Computed values

With DFT-PBE, we obtain for LuAlO3 (C2/m) (at 2 GPa) (remark: doubtful) a harmonic mean of the directional hole effective masses of 1.226 mₑ.

Experimentally, TiH2 (Fm-3m) has a formation enthalpy of -144.4 kJ/mol (powder, experimental value quoted from a compilation). Calculations on δ-titanium hydride (Fm-3m) with PET-OMat-S (machine-learned potential) yield an enthalpy of formation of -0.51 eV per atom.